Simulation summary

At the the RPA on the bulk modulus (on r²SCAN's orbitals) level, TaOsSi in #62 shows a bulk modulus in the random-phase approximation of 293 GPa.

According to PBEsol+DMFT at 600 K with a fixed double counting, BaMo4Sb12 in #204 (double counting: fixed, kelvin: 600) has a minimum of the magnetic-ion character at the VBM and at the CBM (DMFT, 0 if gapless or if the gap is set by a wide band) of 0.00 %.

According to DFT (r2SCAN), LiTaSi2N4 in #194 has an E_f of -1.09 eV per atom.

At the r²SCAN+U level, Mn3O5 in #2 shows a mean atomic volume of 10.3 Å^3/atom.

At the DFT (r2SCAN) level, TiMn7Ni8Sb8 in F-43m shows a mean atomic volume of 17.1 Å^3/atom.

According to r²SCAN+U, Cu8Fe4Sc4Sn2O21 in #1 has a ρ of 5.23 g/cm3 and an energy relative to the most stable decomposition products of 55 meV/atom.

At the hybrid DFT (HSE06) level, SrMgFe4O8 in #162 shows an E_f of -2.08 eV per atom.

According to r²SCAN+U, Na4CrOsW2O12 in #2 has a ρ of 6.75 g/cm3 and an energy relative to the most stable decomposition products of 36 meV/atom.

At the DFT (r2SCAN) level, the (11-1) surface of RbB2F7 in C2 shows an E_surf of 0.13 J/m².

At the DFT (r2SCAN) level, BaPt2O5 in P-3m1 shows an E_f of -1.29 eV per atom.

According to DFT (r2SCAN), Lu2MoO5 in #87 has a calculated energy gap of 0.81 eV.

At the HSE06+D3 level, ScSn2SbS6 in #1 shows a magnetic moment per atom of 0.00 μ_B/atom.

According to DFT (r2SCAN), BaCa2O3 in P63/mmc has a ρ of 4.64 g/cm3, an energy relative to the most stable decomposition products of 64 meV/atom and an energy of cohesion of 5.46 eV per atom.

At the r²SCAN+rVV10 level, Al2NbVTe6 in #2 shows a ρ of 5.50 g/cm3, an energy relative to the most stable decomposition products of 59 meV/atom, an energy of cohesion of 3.92 eV per atom and a N(EF) of 0.30 per eV per atom.

At the r²SCAN+U level, CoFe3In3SnO12 in #146 shows an E_f of -1.75 eV per atom.

At the DFT (r2SCAN) level, YCrMoN4 in #44 shows a maximum local moment m_max of 2.20 Bohr magnetons, a magnetisation μ0M of 0.00 T, a spin polarization ratio at the Fermi energy (absolute value) of 0.00 % and a FM stabilisation energy against the most favourable competing order of -79 meV per magnetic atom.

At the r²SCAN+rVV10 level, CoNb4SiTe2Se2 in #72 shows an E_f of -0.68 eV per atom.

At the DFT (r2SCAN) level, Dy2PdGeO6 in #15 shows a ρ of 7.51 g/cm3 and an energy relative to the most stable decomposition products of 50 meV/atom.

At the r²SCAN+rVV10 level, LaInGa2O6 in #73 shows a magnetic moment per atom of 0.00 μ_B/atom.

According to DFT (r2SCAN), InAlSn in P63/mmc has a ρ of 5.99 g/cm3, an energy relative to the most stable decomposition products of 191 meV/atom, an energy of cohesion of 2.89 eV per atom and a N(EF) of 0.54 per eV per atom.

At the DFT (r2SCAN) level, Ba2Sn2Te in #166 shows a ρ of 5.47 g/cm3, an energy relative to the most stable decomposition products of 13 meV/atom, an energy of cohesion of 3.83 eV per atom and a N(EF) of 0.02 per eV per atom.

At the r²SCAN+DMFT at 600 K with a fixed double counting level, Co2Zn3 in #139 (double counting: fixed, bands: r2scan, kelvin: 600) shows a minimum of the magnetic-ion character at the VBM and at the CBM (DMFT, 0 if gapless or if the gap is set by a wide band) of 0.00 %.

According to r²SCAN+U, KSr2Ni2O6 in #15 has an E_f of -1.83 eV per atom.

At the r²SCAN+U+rVV10 level, Co3O2(TeO3) in P-1 shows a ρ of 6.09 g/cm3 and an energy relative to the most stable decomposition products of 61 meV/atom.

According to r²SCAN+U, AgMo2O2(PO4)(P2O7) in #14 has a mean atomic volume of 13.2 Å^3/atom. Measurements on AgMo2O2(PO4)(P2O7) (P21/c) find a volume of 13.10 Å³/atom (diffraction).

According to DFT (r2SCAN), Y3Fe4Si6 in Cmmm has a mean atomic volume of 16.3 Å^3/atom.

At the DFT (r2SCAN) level, BaMo2O6 in #160 shows a ρ of 5.10 g/cm3, an energy relative to the most stable decomposition products of 161 meV/atom, an energy of cohesion of 5.75 eV per atom and a N(EF) of 0.19 per eV per atom.

At the HSE06, as a correction to r²SCAN level, the W2O5I2(001) surface in #12 (against: water) shows a HSE06 ionization potential of 6.12 eV and a depth of the HSE06 conduction band minimum below the vacuum level of 5.10 eV.

According to DFT (r2SCAN), the Ba4Be3Si20(111) surface in #223 has an E_surf of 0.91 J/m².

At the a test of r²SCAN's magnetic order (no splitting calculated) level, GeV2O5 in #15 (remark: not an altermagnet) shows an average altermagnetic spin splitting (HSE06) of 0.000 eV.

At the DFT (r2SCAN) level, Ge2ON2 in Pmma shows a ρ of 4.43 g/cm3 and an energy of cohesion of 4.15 eV per atom.

At the DFT (r2SCAN) level, the TiMnRu2(331) surface in #225 shows an electron work function of 4.25 eV.